DFT results

α-Zr
functional: PET-OMAD-S (machine-learned potential)
modulus of rigidity (Hill average): 28.73 GPa
Young's modulus (Voigt–Reuss–Hill average): 77.69 GPa
C11: 122.0 GPa
C12: 66.41 GPa
C13: 64.93 GPa
C33: 155.7 GPa
expt.: shear modulus 35 GPa (hcp), Young's modulus 94 GPa, C11 144 GPa (experimental value quoted from Landolt-Börnstein), C12 72.8 GPa (hcp, single crystal, 298 K), C13 67 GPa (hexagonal, single crystal, 298 K), C33 164.8 GPa (single crystal, ultrasonic)

InAlN2 (space group P3m1)
functional: DFT (PBEsol)
modulus of rigidity (Hill average): 75.61 GPa
Young's modulus (Voigt–Reuss–Hill average): 196.4 GPa
C11: 263.4 GPa
C12: 110.2 GPa
C13: 96.85 GPa

C15 LaIr₂
functional: DFT (PBEsol)
modulus of rigidity (Hill average): 72.91 GPa
Young's modulus (Voigt–Reuss–Hill average): 194.6 GPa
C11: 271.4 GPa
C12: 158.8 GPa
C44: 86.68 GPa
polycrystalline Poisson's ratio ν (Hill average): 0.335

trigonal CaAlSiH (space group P3m1)
functional: DFT (PBEsol)
modulus of rigidity (Hill average): 41.18 GPa
Young's modulus (Voigt–Reuss–Hill average): 99.40 GPa
C11: 157.7 GPa
C12: 52.04 GPa
C13: 27.93 GPa
C33: 54.95 GPa

trigonal TiSiC₂ (space group P3m1)
functional: MACE-MPA-0 (machine-learned potential)
modulus of rigidity (Hill average): 54.46 GPa
Young's modulus (Voigt–Reuss–Hill average): 146.2 GPa
C11: 284.9 GPa
C12: 125.8 GPa
C13: 134.9 GPa
C33: 142.6 GPa

rock-salt AgBr
functional: DFT (PBEsol)
modulus of rigidity (Hill average): 10.59 GPa
Young's modulus (Voigt–Reuss–Hill average): 29.77 GPa
C11: 78.28 GPa
C12: 39.72 GPa
C44: 6.93 GPa
expt.: shear modulus 8.8 GPa, Young's modulus 24.7 GPa, C11 56.1 GPa (NaCl type, single crystal, 300 K, adiabatic), C12 34.14 GPa (195 K), C44 7.28 GPa (rock salt, single crystal)

orthorhombic HAlO₂ (space group Pmn2₁)
functional: DFT (PBEsol)
modulus of rigidity (Hill average): 151.3 GPa
Young's modulus (Voigt–Reuss–Hill average): 354.6 GPa
polycrystalline Poisson's ratio ν (Hill average): 0.172
longitudinal wave velocity of the polycrystalline aggregate: 10.35 km/s
transverse sound velocity vt of the polycrystalline aggregate: 6.520 km/s
expt.: shear modulus 145.2 GPa (single crystal, Brillouin scattering), longitudinal speed of sound 10.04 km/s (single crystal, 295 K, Brillouin scattering), transverse speed of sound 6.41 km/s (single crystal, 295 K, Brillouin scattering)

rock-salt MgS
functional: DFT (PBEsol)
modulus of rigidity (Hill average): 54.96 GPa
Young's modulus (Voigt–Reuss–Hill average): 133.6 GPa
C11: 153.1 GPa
C12: 40.96 GPa
C44: 54.22 GPa

orthorhombic B₃N₂P (space group Imm2)
functional: DFT (PBEsol)
modulus of rigidity (Hill average): 251.7 GPa
Young's modulus (Voigt–Reuss–Hill average): 577.1 GPa
polycrystalline Poisson's ratio ν (Hill average): 0.147
empirical Vickers hardness estimate: 38.00 GPa
longitudinal wave velocity of the polycrystalline aggregate: 13.55 km/s

tetragonal ordered Ta₀.₅Nb₀.₅B (space group P4/mmm)
functional: PET-OMAD-S (machine-learned potential)
modulus of rigidity (Hill average): 164.0 GPa
Young's modulus (Voigt–Reuss–Hill average): 398.8 GPa
C11: 445.2 GPa
C12: 170.2 GPa
C13: 87.81 GPa
C33: 525.1 GPa

hexagonal KSnSb (space group P6₃mc)
functional: PET-OMAD-S (machine-learned potential)
modulus of rigidity (Hill average): 12.64 GPa
Young's modulus (Voigt–Reuss–Hill average): 31.84 GPa
C11: 40.21 GPa
C12: 15.26 GPa
C13: 13.93 GPa
C33: 32.86 GPa

hexagonal Li₃As (space group P6₃/mmc)
functional: PET-OMAD-S (machine-learned potential)
modulus of rigidity (Hill average): 30.01 GPa
Young's modulus (Voigt–Reuss–Hill average): 69.78 GPa
C11: 88.11 GPa
C12: 17.24 GPa
C13: 1.29 GPa
C33: 94.59 GPa

tetragonal MoGeSi (space group I4mm)
functional: PET-OMAD-S (machine-learned potential)
modulus of rigidity (Hill average): 141.8 GPa
Young's modulus (Voigt–Reuss–Hill average): 339.2 GPa
C11: 338.9 GPa
C12: 109.5 GPa
C13: 91.73 GPa
C33: 412.1 GPa

tetragonal TiTaRu₂ (space group P4/mmm)
functional: MACE-MPA-0 (machine-learned potential)
modulus of rigidity (Hill average): 58.77 GPa
Young's modulus (Voigt–Reuss–Hill average): 162.2 GPa
C11: 324.5 GPa
C12: 159.5 GPa
C13: 203.1 GPa
C33: 249.3 GPa

tetragonal TiSi₂C₃ (space group I4̄m2)
functional: PET-OMAD-S (machine-learned potential)
modulus of rigidity (Hill average): 76.34 GPa
Young's modulus (Voigt–Reuss–Hill average): 202.3 GPa
C11: 388.3 GPa
C12: 51.18 GPa
C13: 134.6 GPa
C33: 317.2 GPa

cristobalite-type BPO4 (space group I-4), at 16 GPa
functional: DFT (PBEsol)
modulus of rigidity (Hill average): 76.91 GPa
Young's modulus (Voigt–Reuss–Hill average): 190.3 GPa
C11: 205.3 GPa
C12: 13.75 GPa
C13: 126.0 GPa